DFT results

vdW-DF predicts that a 2D sheet of Mo1 S4 V1 (+2% uniaxial strain in its plane, at right angles to a shortest lattice vector) has a DOS within ~0.2 eV of EF of 0.566 states/eV per atom, an E_strain of 3.657 meV per atom and an in-plane uniaxial stress (+ tensile, − compressive) of 1.849 N/m.
WC predicts that a 2D sheet of NbSe2 (niobium(IV) selenide) (+2% uniaxial strain along a shortest lattice vector) has a DOS within ~0.2 eV of EF of 0.918 states/eV per atom, an E_strain of 3.193 meV per atom and an in-plane uniaxial stress (+ tensile, − compressive) of 1.501 N/m.
DFT-LDA predicts that Co4 Fe1 [I4/mmm] (-2% uniaxial strain along [100]) has a DOS within ~0.2 eV of EF of 1.117 states/eV per atom, a spin polarization P close to the Fermi level of -40.21 % and a maximum atom-resolved spin moment of 2.392 Bohr magnetons.
DFT (PBE) gives PbSnNb2O6 [P4/mmm] a DOS within ~0.2 eV of EF of 0.408 states/eV per atom.
DFT (PBE) gives Al2 Mo1 Nb1 Ni4 [P4/mmm] a DOS within ~0.2 eV of EF of 0.601 states/eV per atom.
r2SCAN meta-GGA gives Sb2 Ta3 V3 [Pmm2] (remark: doubtful) a DOS within ~0.2 eV of EF of 0.416 states/eV per atom.
DFT (PBEsol) predicts that Fe6GaSb [P-6m2] (no spin) has a DOS within ~0.2 eV of EF of 2.607 states/eV per atom.
optB88-vdW gives Mn1 Pb2 Si2 Ta1 [C2/m] a DOS within ~0.2 eV of EF of 0.613 states/eV per atom, a spin polarization P close to the Fermi level of -26.47 % and a maximum atom-resolved spin moment of 3.434 Bohr magnetons.
DFT (PBEsol) predicts that Pb2FeTaO6 [P4/mmm] (remark: not the ground state) has a DOS within ~0.2 eV of EF of 0.303 states/eV per atom, a spin polarization P close to the Fermi level of -45.56 % and a maximum atom-resolved spin moment of 3.246 Bohr magnetons. Measurements on Pb2FeTaO6 (alloy, R3m) find an ordered moment of 3.08 μB (for Fe, 10 K, neutron powder diffraction).
LAK predicts that α-MnAs [P63/mmc] has a DOS within ~0.2 eV of EF of 0.416 states/eV per atom, an average vF of 5.707 10⁵ m/s, a spin polarization P close to the Fermi level of 7.22 % and a maximum atom-resolved spin moment of 3.641 Bohr magnetons. Experimentally, it has an ordered moment of 2.7 μB (powder, for Mn, 293 K, form factor extrapolated to H = 0, neutron diffraction).
r2SCAN meta-GGA gives C1 Hf2 N3 Nb2 [Pm] (+0.75% biaxial strain in the (001) plane) a DOS within ~0.2 eV of EF of 0.255 states/eV per atom, an E_strain of 2.085 meV per atom and a mean in-plane stress σ∥ (positive = tensile) of 4.079 GPa.
PBE+D2 predicts that GaBPSb [R3m] has a DOS within ~0.2 eV of EF of 0.319 states/eV per atom and an average vF of 10.14 10⁵ m/s.